Simulation summary

Formula	Space group	Functional	Remark	Calculated band gap [eV]	lab value
Er1 Li1 O2	No. 14	HSE06 hybrid DFT	4f levels left out	5.80	-
ZnAlSbTe	R3m	r2SCANh	-	2.15	-
scheelite-type ScVO4	No. 88	GW (G0W0 from r2SCAN)	-	4.11	ScVO4 (I41/amd): optical gap 3.49 eV (77 K, lowest band of the luminescence excitation spectrum)
Al1 Cd1 Sb1 Te1	No. 160	DD-r2SCANH with spin-orbit coupling	-	1.78	-
Ga12Al3BP16	I-43m	r2SCANh	-	2.27	-
Ba2 F5	No. 72	HSE06 hybrid DFT	-	0.00	-
K2Zn3Se4	Ibam	G0W0 with spin-orbit coupling	-	3.46	K2Zn3Se4 (P2/c): band gap 2.97 eV (powder, diffuse reflectance)
Ag16Hg8PtGe7O32	P1	r2SCAN meta-GGA	-	0.40	-